r2SCAN meta-GGA predicts that TaMo$_2$N$_3$ (P$\bar{6}$m2, #187) has a volume of 10 Å³/atom.
r²SCAN+rVV10 predicts that MgHg7Te8 (P-4m2) has a volume of 35 Å³/atom.
r2SCAN meta-GGA predicts that α-zinc pyrovanadate (C2/c, #15) has a volume of 13 Å³/atom. Experimentally, Zn2V2O7 (C2/m) has a volume of 12.71 Å³/atom (diffraction).
r²SCAN+U predicts that bismuth chromite (Pnma, #62) has a volume of 12 Å³/atom. Experimentally, BiCrO3 (C2/c) has a volume of 11.78 Å³/atom (7 K, diffraction).